Simulation summary

Within DFT-PBE, BiCu$_2$GeP in P4mm, No. 99 is found to have a theoretical electronic band gap of 0.0 eV.

Co$_2$NiS$_2$Sn$_2$ in C2/m, No. 12 (uniaxial strain ε = +1% along [001]) was studied in DFT-PBE, where its theoretical electronic band gap equals 0.0 eV.

Within GFN1-xTB (tight binding), Se$_2$Zr in P4$_2$/nmc, No. 137 is found to have a theoretical electronic band gap of 0.4 eV. Experimentally, Se2Zr (P-3m1) has a band gap of 1.18 eV.

Within DFT-r2SCAN, AlO$_3$Y in R$\bar{3}$c, No. 167 is found to have a theoretical electronic band gap of 5.7 eV.

Within DFT (LDA), GeTe in P6$_3$mc, No. 186 is found to have a theoretical electronic band gap of 0.5 eV. In the lab, GeTe (amorphous) shows an optical gap of 0.7 eV (amorphous).

CsF$_6$RbZr in P3m1, No. 156 was studied in PBE0, where its theoretical electronic band gap equals 10.0 eV.

TaW5N6 in Pm (+1.6% biaxial strain in the (001) plane, other dimensions held) was studied in DFT-r2SCAN, where its theoretical electronic band gap equals 0.0 eV.

AgCsO in I4/mmm, No. 139 (relaxed from I4/mmm) was studied in B3LYP, where its theoretical electronic band gap equals 3.2 eV.

Pb$_6$S$_5$Se in C2/m, No. 12 (1 GPa) was studied in DFT-r2SCAN, where its theoretical electronic band gap equals 0.6 eV.

O$_9$Pb$_3$SnTi$_2$ in P4mm, No. 99 ((100) plane strained biaxially by +2%, remaining dimensions unchanged) was studied in DFT-PBE, where its theoretical electronic band gap equals 1.5 eV.

S$_3$SeSn$_2$ in P3m1, No. 156 was studied in GW (G₀W₀@LDA), where its theoretical electronic band gap equals 0.9 eV.

MgO$_2$Zn in Cm, No. 8 ((100) biaxial strain, ε = +2%) was studied in DFT-PBEsol, where its theoretical electronic band gap equals 1.9 eV. As measured, Mg0.5Zn0.5O (alloy) has a band gap of 4.5 eV (film).

gamma-Ge$_3$N$_4$ was studied in AM05, where its theoretical electronic band gap equals 2.1 eV.

Within optB86b-vdW, Ge$_2$N$_4$Si in Cc, No. 9 ((010) biaxial strain, ε = -3%) is found to have a theoretical electronic band gap of 2.7 eV.

Within GW (G₀W₀@PBEsol), O$_4$SiZr in Cmmm, No. 65 is found to have a theoretical electronic band gap of 3.3 eV. In experiments on O4SiZr (amorphous), the band gap is 6.0 eV.

MoW in Amm2, No. 38 (uniaxial strain ε = -0.75% along [010]) was studied in DFT-PBEsol, where its theoretical electronic band gap equals 0.0 eV.

IrPt$_2$Te$_6$ in C2/m, No. 12 was studied in DFT-r2SCAN, where its theoretical electronic band gap equals 0.0 eV.

Within DFT-PBEsol, Cu$_2$InO$_4$Sc in C2/m, No. 12 is found to have a theoretical electronic band gap of 1.2 eV.

Within DFT (LDA), Cu$_3$Ni$_2$ in C2/m, No. 12 is found to have a theoretical electronic band gap of 0.0 eV.

InGa5Al2N8 in I-4m2 (-0.5% biaxial strain in the (001) plane) was studied in DFT-PBEsol, where its theoretical electronic band gap equals 1.8 eV.

Li$_2$NbO$_6$Ta in C2, No. 5 (uniaxial strain ε = +1% along [001]) was studied in HSE06@PBE, where its theoretical electronic band gap equals 5.8 eV.

rocksalt SnTe ((0001) biaxial strain, ε = +0.75%) was studied in DFT-PBE, where its theoretical electronic band gap equals 0.0 eV. Experiment gives unstrained SnTe (rock salt, Fm-3m) a band gap of 0.18 eV.

Ge$_3$NaP$_3$ in Pmc2$_1$, No. 26 was studied in DFT (LDA), where its theoretical electronic band gap equals 0.9 eV. Experiment gives Ge3NaP3 (Pmc21) an optical gap of 2.06 eV (at an unstated temperature, by diffuse reflectance).

calcite-type BInO$_3$ was studied in optB88-vdW, where its theoretical electronic band gap equals 3.0 eV. When it is measured, the band gap is 5.4 eV (powder).

CdZnS2 in P3m1 (on the lattice of CdZnSe2) was studied in HSE06@PBE, where its theoretical electronic band gap equals 2.0 eV.

Within HSE06@PBE, hexagonal GeSb$_4$Te$_7$ ((0001) biaxial strain, ε = +0.5%) (remark: doubtful: the step to a band edge, which was taken from another method's bands, may not hold here) is found to have a theoretical electronic band gap of 0.2 eV. Experimentally, GeSb4Te7 (amorphous) has an optical gap of 0.5 eV (film, optical transmission).

Within HSE06@PBE, Ge$_3$N$_8$Si$_3$ in P$\bar{6}$, No. 174 is found to have a theoretical electronic band gap of 4.8 eV.

CdPbSeTe in R3m, No. 160 (uniaxial strain ε = +3% along [11$\bar{2}$0]) was studied in DFT-PBEsol, where its theoretical electronic band gap equals 0.0 eV.

Within HSE06@PBE, zincblende CSn is found to have a theoretical electronic band gap of 1.5 eV.

wurtzite CdSe in P63mc was studied in B3LYP, where its theoretical electronic band gap equals 1.6 eV. In the lab, CdSe (P63mc) shows a band gap of 1.7 eV (300 K).

TiGeSi2O8 in Immm was studied in DFT-HSE06, where its theoretical electronic band gap equals 3.4 eV.

Within DFT-HSE06, zincblende InP is found to have a theoretical electronic band gap of 1.0 eV. When it is measured, the band gap is 1.35 eV (cubic (-43m)).